| Compound | Symmetry | Case | Functional | Remark | Result | measured |
|---|---|---|---|---|---|---|
| Al<sub>4</sub>Te<sub>2</sub>SeS | P3m1, no. 156 | in the Ga<sub>4</sub>Te<sub>2</sub>SeS lattice | PBE+D3(BJ) | - | average nearest-neighbor distance 2.521 Å; ⟨d<sub>NN</sub>⟩ (Al site, 4-fold coordination) 2.544 Å | - |
| zinc-blende GaAs | F-43m | +1.5% biaxial strain in the (001) plane | r2SCAN | - | lowest zone-center optical phonon frequency (negative if imaginary) 258.0 cm^-1 | - |
| MgZn<sub>5</sub>O<sub>6</sub> | Cm, no. 8 | - | MACE-MPA-0 (machine-learned potential) | without LO-TO splitting | highest-frequency Γ mode without LO–TO splitting 544 cm^-1 | - |
| rock-salt TiN | Fm-3m | -3% biaxial strain in the (001) plane | PBE | without LO-TO splitting | highest-frequency Γ mode without LO–TO splitting 602 cm^-1 | - |
| AgScSe<sub>2</sub> | I4<sub>1</sub>/amd, no. 141 | - | LDA | doubtful: it includes the strain energy of another functional's geometry | E − E(P4/mmm) -36.55 meV per atom | - |
| B3 AlSb | - | - | PBE | - | theoretical minimum direct energy gap 1.486 eV | smallest direct gap = 2.3 eV (300 K) |
| TiGeSiN<sub>4</sub> | Pm, no. 6 | - | PBEsol | - | effective mass of electrons 1.34 m₀ | - |
| AlInO3 | R3c | - | MACE-MPA-0 (machine-learned potential) | - | bulk modulus K 167 GPa | - |
| Sn<sub>2</sub>S<sub>3</sub>Te | C2, no. 5 | at 1.5 GPa | GLLB-SC | - | theoretical E<sub>g</sub> 2.3 eV | - |
| CuGaBiI | P63mc | - | PBE | - | formation energy 0.2 eV/atom | - |
| WMoN<sub>2</sub> | P-3m1, no. 164 | +2.4% biaxial strain parallel to (0001) | PBE | - | density of states N(E) averaged over approximately E<sub>F</sub> ± 0.2 eV 0.444 states/eV per atom; mean magnitude of the group velocity on the Fermi surface 7.141 10⁵ m/s | - |
| K<sub>2</sub>SeBr<sub>6</sub> | Fm-3m, no. 225 | ε_[110] = -0.5%, uniaxial | r2SCAN | - | volume 32 A^3/atom | unstrained K2SeBr6 (Fm-3m): volume = 30.91 Å³/atom (diffraction) |
| Ba2ZrTiO6 | P4/mmm | - | PBEsol | doubtful | effective mass of electrons 0.66 m₀ | - |
| Ge<sub>6</sub>Si<sub>5</sub>C | P3m1, no. 156 | at 5 GPa | PBEsol | - | lattice constant a 3.729 Å; unit-cell edge length c 18.69 Å; calculated density 4.340 g/cm3; average nearest-neighbor distance 2.260 Å; shortest Si nearest-neighbour distance 2.199 Å; first-shell Si bond distance (max.) 2.369 Å | - |
| ZrPdSi<sub>2</sub> | P4/mmm, no. 123 | - | PBE | - | calculated density 6.623 g/cm3; average nearest-neighbor distance 2.780 Å; lattice constant a 4.143 Å; unit-cell edge length c 3.708 Å; ⟨d<sub>NN</sub>⟩ (Pd site, 12-fold coordination) 2.830 Å | - |
| W<sub>2</sub>S<sub>3</sub>Se | P3m1, no. 156 | - | PBE+D3(BJ) | - | volume 18 A^3/atom | - |
| Na<sub>2</sub>ReCl<sub>6</sub> | Fm-3m, no. 225 | - | PET-OMat-S (machine-learned potential) | - | formation energy -1.3 eV/atom | - |
| In2GaAlSb4 | P3m1 | - | MACE-MPA-0 (machine-learned potential) | - | volume 33 A^3/atom | - |
| PdNi<sub>7</sub>Ge<sub>4</sub>Si<sub>4</sub> | Pm, no. 6 | ε_[001] = +1.6%, uniaxial | r2SCAN | - | theoretical E<sub>g</sub> 0.0 eV | - |
| Fe<sub>3</sub>Ni<sub>3</sub>O<sub>8</sub> | Imm2, no. 44 | - | LDA | doubtful | theoretical E<sub>g</sub> 0.0 eV | - |
| WRuIrCo | Pmmm, no. 47 | - | LDA | - | theoretical E<sub>g</sub> 0.0 eV | - |
| GeSc<sub>2</sub>Se<sub>2</sub>Te<sub>2</sub> | Imm2, no. 44 | - | PET-OMAD-S (machine-learned potential) | without LO-TO splitting | highest-frequency Γ mode without LO–TO splitting 238 cm^-1 | - |
| Ba3SrNb2O9 | P-3m1 | -1.5% biaxial strain in the (0001) plane | PET-MAD-S 1.6 (machine-learned potential) | - | energy difference ΔE with respect to the unstrained lattice 4.036 meV per atom; average in-plane stress (σ<sub>xx</sub> + σ<sub>yy</sub>)/2 (tensile > 0) -2.807 GPa | - |
| CsCl-type CsI | Pm-3m, no. 221 | - | PBEsol | - | shear modulus (VRH average) 7.90 GPa; Hill Young's modulus E<sub>H</sub> 19.66 GPa; elastic modulus C<sub>11</sub> 24.95 GPa; elastic modulus C<sub>12</sub> 6.75 GPa; elastic modulus C<sub>44</sub> 7.19 GPa | shear modulus = 7.2 GPa, Young's modulus = 18 GPa (cubic, polycrystal, 293 K), C11 = 24.5 GPa (CsCl structure, single crystal, 298 K, adiabatic, ultrasonic), C12 = 6.61 GPa (CsCl type, single crystal, 298 K), C44 = 6.44 GPa (CsCl type, single crystal, 286 K) |